First-principles data

Within PBE+U, layered LiVO2 (space group R-3m) (remark: without LO-TO splitting) is found to have a highest phonon wavenumber at q = 0 (without LO–TO splitting) of 564 cm^-1.
Within r2SCAN+rVV10, LiVO<sub>2</sub>F (space group Cc, #9) is found to have a ΔE<sub>f</sub> of -2.8 eV per atom.
CuTaNbSe<sub>4</sub> (space group P2/m, #10) was studied in r2SCAN+rVV10, where its magnetic moment equals 0.0 μ_B/atom.
Within DFT-r2SCAN, Co<sub>3</sub>B (space group Pnma, #62) is found to have a maximum local moment m<sub>max</sub> of 1.52 μB, a saturation magnetic polarisation J<sub>s</sub> of 1.34 T and a Fermi-level spin polarization magnitude of 62 %. In the lab, Co3B (Pnma) shows an ordered moment of 1.116 μB (for Co, saturation magnetization) and a saturation moment per atom of 0.84 μB (Fe3C type, bulk magnetic measurements).
Within DFT-r2SCAN, Fe3NiBeSi3 (space group R3) (no spin) is found to have a K<sub>0</sub> of 229 GPa.
double perovskite Ba2YSbO6 (space group Fm-3m) was studied in DFT-r2SCAN, where its density equals 6.44 g/cm3, its energy relative to competing phases equals -110 meV atom⁻¹ and its cohesive energy E<sub>c</sub> equals 5.73 eV per atom.
Within DFT-r2SCAN, Fe<sub>2</sub>WSi (space group P3m1, #156) is found to have a density of 10.83 g/cm3, a cohesive energy E<sub>c</sub> of 5.57 eV per atom and a density of states at the Fermi level of 0.44 per eV per atom.
Within DFT-PBE, Sc<sub>7</sub>Sn (space group P-6m2, #187) is found to have a theoretical band gap of 0.0 eV.
Within DFT-r2SCAN, CsCu<sub>2</sub>F<sub>7</sub> (space group P4/mmm, #123) is found to have a magnetic moment of 0.0 μ_B/atom.
Within DFT-HSE06, KNa2VO4 (space group Ama2) is found to have a theoretical minimum direct band gap of 5.50 eV.
Tl<sub>2</sub>HgF<sub>6</sub> (space group R-3m, #166) was studied in DFT-r2SCAN, where its magnetic moment equals 0.0 μ_B/atom.
Within DFT-r2SCAN, GdCoSi3 (space group Pm-3m) is found to have a maximum local moment m<sub>max</sub> of 7.06 μB, a saturation magnetic polarisation J<sub>s</sub> of 0.00 T and a Fermi-level spin polarization magnitude of 0.0 %.
Li<sub>7</sub>ONTe (space group Imma, #74) was studied in DFT-r2SCAN, where its density equals 2.76 g/cm3, its energy relative to competing phases equals 68 meV atom⁻¹ and its cohesive energy E<sub>c</sub> equals 3.17 eV per atom.
Within DFT-PBE, Rb2LiLuCl6 (space group Fm-3m) is found to have a mean atomic volume of 28 Å^3/atom.
Lu3Co2Ir5B2 (space group Cm) was studied in DFT-r2SCAN, where its mean atomic volume equals 15 Å^3/atom.
Ba<sub>2</sub>ZnO<sub>2</sub>Te (space group P4/mmm, #123) was studied in DFT-HSE06, where its theoretical band gap equals 0.9 eV.